DFT results

crystal  symmetry  system  experimental value  method  remark  result
tetragonal SrCaGe$_2$N$_2$  P4mm  1/1 SL  -  PBEsol  -  density of states within about 0.4 eV of the Fermi level 0.178 states/eV per atom; shear modulus (Hill average) 46.35 GPa; Young's modulus (Hill average) 116.5 GPa; highest zone-centre vibration of the computed cell 727.4 cm⁻¹; Poisson's ratio (Hill average) 0.257; longitudinal speed of sound in a polycrystal 5.356 km/s
tetragonal CaLaTeSe  P4mm  2/2 SL  -  HSE06  -  theoretical band gap 0.0 eV
Ag6InSn  Cmmm  1 + 1 superlattice  -  PBEsol  -  density of states within about 0.4 eV of the Fermi level 0.264 states/eV per atom
monoclinic LaAlTeSe  Pm  1/1 SL  -  PET-OMAD-S (machine-learned potential)  -  bulk modulus 53 GPa
tetragonal ZrNi$_2$SiGe  I4mm  3/3 SL  -  r²SCAN  -  density of states within about 0.4 eV of the Fermi level 0.595 states/eV per atom
Ta  Im-3m  -  volume 18.06 Å³/atom (diffraction)  rSCAN  -  volume 18 Å³/atom
orthorhombic Ba₄SeSTe₂  Pmm2  -  -  MS1  doubtful: it includes the strain energy of another functional's geometry  formation energy -2.1 eV/atom
monoclinic Au$_2$MnRhS$_4$  P2  1/1 SL  -  AM05  -  theoretical band gap 0.0 eV
wurtzite InAs  P63mc  -  InAs (zincblende, F-43m): bulk modulus 60 GPa  PBEsol  -  bulk modulus 55 GPa
hexagonal TaNbIr$_6$  P$\bar{6}$m2  1/1 SL  -  LDA  doubtful: it includes the strain energy of another functional's geometry  formation energy -0.6 eV/atom
cubic lanthanum aluminate  Pm$\bar{3}$m  -  -  rSCAN  -  electron effective mass 0.55 m_e
rhombohedral Sc$_4$Os$_3$Ru$_3$Co$_2$  R$\bar{3}$m  1/1 SL  -  optB88-vdW  -  theoretical band gap 0.0 eV